Q: What does PET-MAD-S 1.6+D3(BJ) (machine-learned potential) give for CsMgH2F (P4/mmm)?
A: The C44 is 49.88 GPa, the Voigt-Reuss-Hill Poisson ratio ν_VRH is 0.189, the longitudinal acoustic velocity (polycrystalline average) is 4.868 km/s, the v_t (polycrystal) is 3.013 km/s and the Debye temperature derived from elastic moduli is 402.7 K.

Q: What does r²SCAN+D3(BJ) give for As4SeS3Cl4 (Cm)?
A: The average distance between S and its 3 nearest neighbours is 2.480 Å and the average distance between Se and its 3 nearest neighbours is 2.575 Å.

Task: estimate the HSE06 hybrid DFT result for Cu2InAlSe4 (I-4) (+0.75% biaxial strain in the (001) plane).
Answer: volume per atom 23.5 A^3/atom

Q: What does PET-OMAD-S (machine-learned potential) give for Cu2HgSiSeTe3 (Cm) (-3.6% uniaxial strain along [100])?
A: The E(ε) − E(0) is 5.412 meV per atom and the axial stress under uniaxial loading (tensile positive) is -1.890 GPa.

Q: What does RPA@PBEsol give for V2CrFe (Fm-3m) (remark: doubtful: it includes the strain energy of another functional's geometry)?
A: The heat of formation is -0.13 eV atom⁻¹.

As measured, BeSe (F-43m) has a highest zone-centre phonon of 501 cm⁻¹ (film, Raman scattering).
Q: What does DFT-LDA give for BeSe (P4/nmm) (-1% uniaxial strain along [100]) (remark: without LO-TO splitting)?
A: The highest phonon wavenumber at q = 0 (without LO–TO splitting) is 626 1/cm.

Q: What does HSE06 hybrid DFT give for rock-salt TaC (Fm-3m)?
A: The theoretical electronic band gap is 0.00 eV.

Task: estimate the HSE06 hybrid DFT result for CaMg2Cu4 intermetallic (I4/mmm) (remark: doubtful: it includes the strain energy of another functional's geometry).
Answer: heat of formation -0.07 eV atom⁻¹

Q: What does WC give for VRuPt2 (P4/mmm) (remark: doubtful: it includes the strain energy of another functional's geometry)?
A: The heat of formation is -0.37 eV atom⁻¹.

Task: estimate the r2SCAN meta-GGA result for Rh5Zn (P4/mmm).
Answer: heat of formation -0.10 eV atom⁻¹

Q: What does GGA-PBEsol give for the copper zinc vanadium oxide CuZnVO4 (Cmcm)?
A: The orientationally averaged electronic relative permittivity ε_r,∞ is 6.696 and the orientationally averaged refractive index in the long-wavelength limit is 2.588.

Task: estimate the BEEF-vdW result for the strontium calcium iridium germanide SrCaIr4Ge4 (Cmmm) (+0.5% biaxial strain in the (001) plane).
Answer: density of states within about 0.2 eV of the Fermi energy 0.280 states/eV per atom, E(ε) − E(0) 0.542 meV per atom and mean biaxial stress (tension positive) 1.069 GPa

Experimentally, unstrained MgSe (zinc blende, F-43m) has a band gap of 4.05 eV (300 K).
Task: estimate the HSE06 hybrid DFT result for rock-salt MgSe (Fm-3m) (+1.2% uniaxial strain along [001]).
Answer: theoretical minimum direct band gap 3.426 eV

In experiments on unstrained HfS2 (P-3m1), the band gap is 1.9 eV.
Task: estimate the HSE06+D3(BJ) result for 1T-HfS2 (P-3m1) (+3.6% uniaxial strain along [1-100]).
Answer: theoretical electronic band gap 1.83 eV

Task: estimate the PET-OMat-S (machine-learned potential) result for Ni2Ag3 intermetallic (R-3m).
Answer: volume per atom 14.9 A^3/atom

Q: What does GGA-PBEsol give for LaPd2GeSi (I4mm)?
A: The volume per atom is 18.4 A^3/atom.

Task: estimate the GGA-PBEsol result for the lanthanum aluminum fluoride LaAlF6 (Fm-3m).
Answer: Voigt-Reuss-Hill Poisson ratio ν_VRH 0.334

Q: What does vdW-DF-cx give for Mo2CoP (Amm2) (on the lattice of Ta2CoP)?
A: The density of states within about 0.2 eV of the Fermi energy is 0.418 states/eV per atom and the average band velocity magnitude at E_F is 2.275 10⁵ m/s.

Q: What does revPBE0 give for Pb4SnS3Se2 (Imm2)?
A: The volume per atom is 28.1 A^3/atom.

Q: What does HISS+SOC give for InAl2NAs2 (Imm2)?
A: The theoretical minimum direct band gap is 1.259 eV.

Task: estimate the rVV10 result for Sn3TeSe5 (R3) (+1.5% biaxial strain in the (0001) plane, other dimensions held) (remark: without LO-TO splitting).
Answer: highest phonon wavenumber at q = 0 (without LO–TO splitting) 202 1/cm

Q: What does r²SCAN+SOC give for InGeSbI6 (P312)?
A: The electron effective mass is 0.46 m_0.

Task: estimate the r2SCAN meta-GGA result for Ba2Ca2SbTe2Cl (I4/mmm) (remark: doubtful).
Answer: electron effective mass 0.40 m_0

Q: What does HSE06 hybrid DFT give for ZnIn2O4 (Imma)?
A: The theoretical minimum direct band gap is 2.102 eV.

In the lab, MgO (Fm-3m) shows a volume of 9.35 Å³/atom (300 K, diffraction).
Task: estimate the PBEsol+U result for periclase (MgO).
Answer: volume per atom 9.4 A^3/atom

Task: estimate the HSE06 hybrid DFT result for the gallium vanadium oxide GaVO4 (I41/amd) (on the lattice of ScVO4).
Answer: theoretical electronic band gap 3.79 eV

Task: estimate the LAK result for Ba2Rh2Si5Ge (Amm2).
Answer: density of states within about 0.4 eV of the Fermi energy 0.374 states/eV per atom

Task: estimate the HSE06 hybrid DFT result for Ca2Na2SeTeF2 (P4mm) (remark: without LO-TO splitting).
Answer: highest phonon wavenumber at q = 0 (without LO–TO splitting) 322 1/cm

Q: What does PET-OMat-S (machine-learned potential) give for NaAgLiSb (P63mc) (+0.5% biaxial strain in the (0001) plane)?
A: The volume per atom is 22.6 A^3/atom.

Q: What does GGA-PBEsol give for the sodium thallium selenide NaTlSe2 (R-3m)?
A: The incompressibility is 37 GPa.

Task: estimate the rVV10 result for SnGe3O4 (P1) (remark: without LO-TO splitting).
Answer: highest phonon wavenumber at q = 0 (without LO–TO splitting) 533 1/cm

Q: What does DFT-LDA give for the scandium palladium arsenide ScPdAs (F-43m) (remark: without LO-TO splitting)?
A: The highest phonon wavenumber at q = 0 (without LO–TO splitting) is 243 1/cm.